Calculated properties

With PET-OMat-S (machine-learned potential), we obtain for Al3Ru (No. 136) an E_form of -0.48 eV per atom.
With PBE, we obtain for Co2ReMoP2 (No. 31) a calculated band gap of 0.00 eV.
With LDA, we obtain for GeSi2C2Sn (No. 8) ((100)-plane biaxial strain: +1.5%) a N(E) within ~0.2 eV of E_F of 0.085 states/eV per atom, an energy relative to the unstrained structure of 6.108 meV per atom and an average in-plane stress (σ_xx + σ_yy)/2 (tensile > 0) of 4.398 GPa.
Calculations on Al2Ga2P3As (No. 38) (+2.4% uniaxial deformation along [010], cell otherwise fixed) with HSE06@PBE yield a calculated band gap of 1.91 eV.
With GFN1-xTB (tight binding), we obtain for ordered Si0.5Sn0.5 (No. 221) an energy difference ΔE with respect to the Cm phase of -8.55 meV per atom.
With revPBE+D3(BJ), we obtain for CdAgMg2 (No. 225) (P = 4 GPa) an average volume per atom of 17.3 Å^3/atom.
Calculations on Mn3Ru3In2C2 (P-4m2) with MACE-MPA-0 (machine-learned potential) yield a Hill shear modulus of 77.78 GPa, a Hill-averaged Young's modulus of 200.7 GPa, a second-order elastic constant C11 of 294.6 GPa, a second-order elastic constant C12 of 105.9 GPa, a second-order elastic constant C13 of 97.45 GPa and a second-order elastic constant C33 of 247.4 GPa.
Calculations on Ni3Pd3GeSi2 (No. 174) ((0001)-plane biaxial strain: +1%) with SCAN yield a N(E) within ~0.2 eV of E_F of 0.249 states/eV per atom.
Experiment gives GaAs (F-43m) a band gap of 1.42 eV (298 K, direct). Calculations on wurtzite gallium arsenide (No. 186) with GW (G₀W₀@LDA) yield a calculated band gap of 0.95 eV.
With PBE, we obtain for AlRu2Nb (No. 123) (uniaxial strain ε = -1.2% along [100]) a calculated band gap of 0.00 eV.
Calculations on titanium orthosilicate (No. 186) ((0001)-plane biaxial strain: +1%) with HSE06 yield a calculated band gap of 5.72 eV.
Experiment gives Ag3Sb (Pmm2) a formation enthalpy of 0.841 kJ/mol (298.15 K, solid-state galvanic cell). Calculations on dyscrasite (Ag3Sb) (No. 25) with LDA yield an E_form of 0.10 eV per atom.
With r²SCAN, we obtain for Ga2InP2Sb (P3m1) (remark: without LO-TO splitting) a highest-frequency Γ mode without LO–TO splitting of 360 cm^-1.
Calculations on Ni3Fe5 (No. 65) (under biaxial strain of +2.4% in the (100) plane, other dimensions fixed) with SevenNet-l3i5 (machine-learned potential) yield an energy relative to the unstrained structure of 17.11 meV per atom and an average in-plane stress (σ_xx + σ_yy)/2 (tensile > 0) of 9.819 GPa.
Experimentally, InP (F-43m) has a volume of 25.03 Å³/atom (diffraction). With PET-OMat-S (machine-learned potential), we obtain for wurtzite indium phosphide an average volume per atom of 26.4 Å^3/atom.
With PBEsol, we obtain for ReAg (Cmmm) (remark: doubtful: it includes the strain energy of another functional's geometry) an E_form of 0.71 eV per atom.
Calculations on body-centered cubic tungsten with r²SCAN yield a N(E) within ~0.2 eV of E_F of 0.392 states/eV per atom and a Fermi-surface average of v_F of 8.545 10⁵ m/s.
Calculations on Sn4S5Te3 (Cm) with PBE+D3(BJ) yield a unit cell dimension a of 25.36 Å, a b of 3.807 Å, a c-axis length of 6.617 Å, a calculated density of 5.434 g/cc, an average distance from each atom to its closest neighbor of 2.685 Å and a β angle of the conventional unit cell of 103.1 degrees.
Calculations on AlIn2P2As (No. 156) with LDA yield a bulk modulus of 71 GPa.
Calculations on GeSiO4 (Cmmm) (+1.5% biaxial strain in the (001) plane) with PBE yield a unit cell dimension a of 6.236 Å, a b of 6.300 Å, a c-axis length of 2.786 Å, a calculated density of 4.997 g/cc, an average distance from each atom to its closest neighbor of 1.839 Å and a distance from oxygen to the closest atom in its first coordination shell of 1.811 Å.
With PET-OMat-S (machine-learned potential), we obtain for ordered In0.5Ga0.5N (No. 8) (uniaxial strain ε = -0.8% along [100]) an energy relative to the unstrained structure of 0.541 meV per atom and a uniaxial stress σ (positive in tension) of -1.561 GPa.
Calculations on orthorhombic GeS (Pnma) with r2SCAN+rVV10 (remark: without LO-TO splitting) yield a highest-frequency Γ mode without LO–TO splitting of 340 cm^-1.
Experiment gives TaB2 (P6/mmm) a formation enthalpy of -0.747 eV/atom (298 K). With PBE, we obtain for AlB2-type tantalum diboride an E_form of -0.65 eV per atom.
Calculations on Sn3ZrS3Se5 (No. 156) with rev-vdW-DF2 yield a directionally averaged hole effective mass (harmonic mean) of 0.685 m_0.
With PBE, we obtain for CoPd6Si (P4/mmm) a net spin moment of 0.00 μ_B/atom.
Calculations on a sheet of Mo2SSe3 (+3% uniaxial strain along a shortest lattice vector, other dimensions held) with vdW-DF-cx yield a calculated minimum direct energy gap of 1.463 eV.
Calculations on ordered Si1.5Ge0.5C (No. 44) ((001)-plane biaxial strain: -2%) with PBE (remark: doubtful) yield an energy relative to the unstrained structure of 7.574 meV per atom.
As measured, HMnO2 (P21/c) has a volume of 8.45 Å³/atom (diffraction). With r²SCAN, we obtain for gamma-HMnO2 an average volume per atom of 8.4 Å^3/atom.
Experiment gives AgInTe2 (I-42d) a formation enthalpy of -123 kJ/mol, or -0.3187 eV/atom. Calculations on AgInTe2 (R-3m) with PBEsol yield an E_form of -0.17 eV per atom.
Measurements on AgInS2 (chalcopyrite, I-42d) find a density of 5 g/cm³ (low-temperature form). With PBEsol, we obtain for AgInS2 (Ama2) a calculated density of 4.971 g/cc, an average distance from each atom to its closest neighbor of 2.453 Å, a unit cell dimension a of 8.186 Å, a b of 8.169 Å and a c-axis length of 11.46 Å.
Calculations on Cu2CoTi (No. 47) (uniaxial strain ε = +1.5% along [100]) with MACE-MPA-0 (machine-learned potential) yield an average volume per atom of 12.8 Å^3/atom.
With PBE, we obtain for scandium aluminate (No. 140) a calculated band gap of 2.77 eV.